H4B2O4 (tetrahydroxydiboron) [P2_1/c] by PBE+D3 → lattice constant a 7.523 Å, lattice constant b 7.620 Å, lattice constant c 7.196 Å, cell angle β 117.69 degrees
type-a potassium copper fluoride by rev-vdW-DF2 → lattice constant a 5.834 Å, lattice constant c 7.897 Å [measured: a = 5.855, c = 7.846 Å (tetragonal perovskite, 295 K)]
IrO2 (iridium oxide) [P4_2/mnm] by r²SCAN → lattice constant a 4.490 Å, lattice constant c 3.159 Å [measured: a = 4.517, c = 3.159 Å (powder, from Ir-Ir distances fitted to Ir L3-edge EXAFS)]
RbClO3 [R3m] by r2SCAN+D3 → lattice constant a 6.041 Å, lattice constant c 7.986 Å [measured: a = 6.09, c = 8.13 Å (G0_7 type)]
gamma′-trinickel aluminide [Pm-3m] by r2SCAN0 → lattice constant a 3.522 Å [measured: a = 3.57 Å (γ')]
rock-salt europium telluride by vdW-DF-cx → lattice constant a 6.415 Å [measured: a = 6.6 Å (NaCl type, 298 K)]
Hg2SO4 (mercurous sulfate) [P2/c] by rVV10 → lattice constant a 6.396 Å, lattice constant b 4.447 Å, lattice constant c 8.512 Å, cell angle β 92.78 degrees [measured: a = 6.277, b = 4.429, c = 8.36 Å (single crystal, 295 K, single-crystal X-ray diffraction, on the paper's own axes)]
1T-titanium disulfide by GGA-PBEsol → lattice constant a 3.352 Å, lattice constant c 5.636 Å [measured: a = 3.407, c = 5.695 Å (CdI2 type, single crystal, X-ray diffraction)]
Cu3K3S7Th2 [Cmcm] by revPBE → lattice constant a 4.112 Å, lattice constant b 14.788 Å, lattice constant c 24.910 Å
TlSe-type thallium indium diselenide by LAK → lattice constant a 8.428 Å, lattice constant c 7.040 Å [measured: a = 8.075 Å]
sulvanite copper niobium selenide [P-43m] by GGA-PBE → lattice constant a 5.726 Å [measured: a = 5.638 Å (X-ray diffraction)]
alpha-aluminum hydride by r2SCAN0 → lattice constant a 4.400 Å, lattice constant c 11.708 Å [measured: a = 4.449, c = 11.804 Å (α)]
Ba2GaTe5Y [Cmc2_1] by BLYP → lattice constant a 4.587 Å, lattice constant b 21.231 Å, lattice constant c 14.617 Å [measured: a = 4.441, b = 20.035, c = 14.053 Å (153 K, diffraction, on the paper's own axes)]
Ni2HfGa [Fm-3m] by revPBE → lattice constant a 6.126 Å [measured: a = 6.045 Å (diffraction)]
half-Heusler MnNiSb by DFT-LDA → lattice constant a 5.752 Å [measured: a = 5.915 Å (MgAgAs type)]
AuHf2 [I4/mmm] by r2SCANh → lattice constant a 3.228 Å, lattice constant c 11.693 Å [measured: a = 3.231, c = 11.606 Å (C11b)]